Simulation summary

When Ta4Nb3C7 in R-3m (-3% biaxial strain in the (0001) plane) is calculated with DFT-PBEsol, the calculated VBM–CBM gap is 0.00 eV.

When Mn3Co3Sn2 in Amm2 ((001) biaxial strain, ε = -2%) is calculated with DFT-PBE, the cell volume per atom is 13.5 Å3/atom.

When CdP4 in P21/c is calculated with DFT-PBEsol, the E_f is -0.08 eV per atom.

We ran PBE+D3(BJ) on Cu2ZnSiSe4 in P-3m1 (remark: doubtful) and found that its average DOS within approximately ±0.2 eV of the Fermi level is 0.446 states/eV per atom.

We ran DFT-PBE on In2HfZrSi2 in P-3m1 (at a pressure of 8 GPa) and found that its average DOS within approximately ±0.2 eV of the Fermi level is 0.655 states/eV per atom.

We ran r2SCAN+rVV10 on Sn2C3Si3 in Pm and found that its average DOS within approximately ±0.2 eV of the Fermi level is 0.234 states/eV per atom.

When HfSnO4 in I41/a is calculated with SevenNet-0 (machine-learned potential), the E_f is -2.56 eV per atom.

We ran DFT (LDA) on BaSr2Sn3O6 in C2 ((001) biaxial strain, ε = -2.4%) and found that its elastic strain energy is 6.132 meV/atom and its half-trace of the in-plane stress tensor (compression negative) is -2.913 GPa.

We ran DFT-r2SCAN on In2O3 in P3121 and found that its cell volume per atom is 12.3 Å3/atom. In the lab, In2O3 (R-3c) shows a volume of 12.61 Å³/atom (diffraction).

We ran MACE-MPA-0 (machine-learned potential) on tetragonal TiH2 (remark: doubtful: it relaxed to a cell whose proportions differ from the given one's by over 8%) and found that its cell volume per atom is 7.1 Å3/atom. When it is measured, the volume is 7.25 Å³/atom (diffraction).

When Ru2NiAl3 in P-3m1 is calculated with DFT-PBE, the average DOS within approximately ±0.2 eV of the Fermi level is 0.240 states/eV per atom, the isotropically averaged Drude plasma energy is 4.887 eV, the bare in-plane plasma frequency ω_p,ab is 5.093 eV, the unscreened plasma frequency along c is 4.447 eV, the product of resistivity and electron mean free path, averaged over directions is 15.14 10⁻¹⁶ Ω m² and the bulk resistivity × MFP, basal plane is 14.16 10⁻¹⁶ Ω m².

When GdAgS2 in R3m is calculated with LAK, the largest local spin magnetic moment μ_spin is 6.738 μ_B.

When Nb2Zr2N3 in I4/mmm (+1.2% [110] uniaxial strain) is calculated with AM05, the cell volume per atom is 12.7 Å3/atom.

When ZrTaSi2 in Pmmm is calculated with DFT-PBEsol, the cell volume per atom is 16.4 Å3/atom.

When La2ScInO6 in P21/c (shear strain of +3.38% between the [010] and [001] directions) is calculated with DFT-PBE (remark: doubtful), the hole effective mass (harmonic mean over directions) is 1.605 m₀.

We ran PET-OMat-S (machine-learned potential) on TiTaGe2Si2 in F222 and found that its cell volume per atom is 15.4 Å3/atom.